Simulation summary

Measurements on unstrained ZnCr2O4 (Fd-3m) find a density of 5.29 g/cm³ (298 K). Measurements on unstrained ZnCr2O4 (I41/amd) find a = 5.888, c = 8.309 Å (5.4 K, synchrotron X-ray powder diffraction). PBEsol gives tetragonal zinc chromite (ZnCr2O4) (I41/amd, no. 141) (+0.75% (001) biaxial strain) a length of lattice vector a of 5.939 Å, a cell parameter along the c axis of 8.077 Å, a ρ of 5.441 g/cm³, an average nearest-neighbor distance ⟨dNN⟩ of 1.967 Å, a shortest Cr–neighbor distance in the first coordination shell of 1.982 Å and a largest Cr–ligand distance in the first coordination shell of 1.985 Å.
PBE+D3(BJ) predicts that rhombohedral ordered In0.5Ga0.5Se (R3m, no. 160) (+1% (0001) biaxial strain) has a strain perpendicular to the (0001) plane of -0.693 %.
PBEsol+D3(BJ) gives rhombohedral In4P2NSb (R3m, no. 160) (+1% (0001) biaxial strain) a mean density of states in a window of roughly ±0.2 eV centred on EF of 0.122 states/eV per atom.
When NiSi (Pnma) is measured, the volume is 12.10 Å³/atom (diffraction). PBE predicts that MnP-type NiSi (Pnma) has an atomic volume of 12.2 Å^3/atom.
r2SCAN predicts that rhombohedral Al2NP (R3m, no. 160) (+1% uniaxial deformation along [1-100], cell otherwise fixed) (remark: without LO-TO splitting) has an ω_max(Γ) of 658 cm-1.
As measured, BP (F-43m) has a smallest direct gap of 4.25 eV (film, photo- and electroreflectance). HSE06@PBE gives c-boron monophosphide a theoretical direct gap Eg,dir of 4.298 eV.
PBE predicts that ilmenite NiTiO3 (R-3) (remark: doubtful) has a direction-averaged hole mass mh (harmonic mean) of 1.643 m_e.
PW91 gives monoclinic Ni-Cu compound Ni2Cu5 (C2/m, no. 12) (-2% (001) biaxial strain) an atomic volume of 11.3 Å^3/atom.
EAM (force field) gives orthorhombic Co-Cu-Al compound CoCu2Al (Immm, no. 71) (-0.75% (001) biaxial strain) an atomic volume of 12.7 Å^3/atom.
EAM (force field) gives rhombohedral Ti-Al compound Ti2Al3 (R-3m, no. 166) an atomic volume of 17.4 Å^3/atom.
GFN1-xTB (tight binding) gives monoclinic NbWMo2S8 (niobium tungsten molybdenum sulfide) (Cm, no. 8) (ε_[010] = +1.2%, uniaxial) a strain-induced change in total energy of 1.070 meV/atom and a σ (uniaxial, tension positive) of 1.682 GPa.
PBEsol gives trigonal VW3CN3 (P3m1, no. 156) (shear strain of +0.75% between the [11-20] and [1-100] directions) a mean density of states in a window of roughly ±0.2 eV centred on EF of 0.433 states/eV per atom, a strain-induced change in total energy of 0.439 meV/atom and a tangential stress of 1.867 GPa.
PBE gives hexagonal TiNbN2 (titanium niobium nitride) (P-6m2, no. 187) an atomic volume of 10.2 Å^3/atom.
PBEsol predicts that rhombohedral ordered In0.5Al0.5P0.5As0.5 (R3m, no. 160) has an atomic volume of 24.1 Å^3/atom.
PET-MAD-S 1.6+D3(BJ) (machine-learned potential) gives tetragonal ordered Ba0.5Sr0.5TiO3 (P4mm, no. 99) (ε_[110] = +1.6%, uniaxial) a strain-induced change in total energy of 2.705 meV/atom and a σ (uniaxial, tension positive) of 4.382 GPa.
MACE-MPA-0 (machine-learned potential) predicts that AuSn3 (I4/mmm) (remark: without LO-TO splitting) has an ω_max(Γ) of 107 cm-1.